Calculated properties

- SrHfO3 in R3m: GW (G0W0@PBE) computed lowest direct bandgap 5.820 eV [measured: SrHfO3 (Pnma): band gap = 6.1 eV (film, spectroscopic ellipsometry)]
- ordered Na₁.₅Li₁.₅Bi in P3m1: revPBE (remark: doubtful: the gap is so narrow that the bands may be crossed or inverted) computed lowest direct bandgap 0.142 eV
- ordered Ge₀.₈₇₅Si₀.₁₂₅ in P3m1, uniaxial strain ε = -0.75% along [11-20]: r2SCAN0 computed lowest direct bandgap 1.593 eV
- ordered AlAs₀.₆₂₅Sb₀.₃₇₅ in Cm, at the lattice parameters of Ga₈As₅Sb₃: HSEsol computed lowest direct bandgap 1.290 eV
- wurtzite AlAs, (0001)-plane biaxial strain: -3%: GW (G0W0@PBE) computed lowest direct bandgap 2.908 eV [measured: unstrained AlAs (F-43m): smallest direct gap = 3.02 eV (298 K, at zone centre)]
- Ga₂AlSbAs₂ in Cm, (001)-plane biaxial strain: +1%: AM05 computed lowest direct bandgap 0.503 eV
- β-cristobalite SiO2 in I-42d, +1.5% biaxial strain in the (001) plane: HSE06@PBE computed lowest direct bandgap 7.454 eV [measured: unstrained SiO2 (P42/mnm): optical gap = 8.75 eV (single crystal, 290 K, optical absorption threshold)]
- ordered Ge₀.₅Si₀.₅O₂ in Cmmm, P = 3 GPa: HSE06@PBE computed lowest direct bandgap 5.294 eV
- AlCdInO₄ in R3m: HSE06 computed lowest direct bandgap 2.746 eV
- Ca₃AsSb in Pm-3m, at the lattice parameters of Ca₃AsBi: r2SCANh computed lowest direct bandgap 1.403 eV
- cubic perovskite BaZrO₃, at the lattice parameters of PbZrO₃: HSE06@PBE computed lowest direct bandgap 5.334 eV [measured: unstrained BaZrO3 (cubic perovskite, Pm-3m): smallest direct gap = 5.3 eV (Γ-Γ)]
- Mg2In2O5 in P63/mmc: SCAN computed lowest direct bandgap 2.159 eV
- BaSrHf2O6 in P4/mmm, +2% uniaxial strain along [110], other dimensions held: PBE computed lowest direct bandgap 3.862 eV
- SbBN₂ in C2/m, (100)-plane biaxial strain: -1.2%: rVV10 (remark: doubtful: the gap is so narrow that the bands may be crossed or inverted) computed lowest direct bandgap 0.772 eV
- InGaO₃ in R-3, uniaxial strain ε = +1% along [1-100]: HSE06@PBE computed lowest direct bandgap 3.424 eV [measured: unstrained InGaO3 (β-Ga2O3 type, C2/m): band gap = 3.3 eV (approximate)]
- BeCd4Se2Te3 in Cm: HSE06@PBE computed lowest direct bandgap 1.327 eV